First-principles data

GGA-PBE gives PdNiGe2 [P21/c] an enthalpy of formation of -0.34 eV/atom.
GGA-PBEsol predicts that monoclinic SnMgSi₂O₆ [C2/c] has an enthalpy of formation of -2.52 eV/atom.
BLYP gives hexagonal YGa₂ [P6/mmm] an enthalpy of formation of -0.59 eV/atom. When it is measured, the formation enthalpy is -204.3 kJ/mol (powder, high-temperature direct synthesis calorimetry).
rev-vdW-DF2 gives trigonal B₂CTe [P3m1] an enthalpy of formation of 0.78 eV/atom.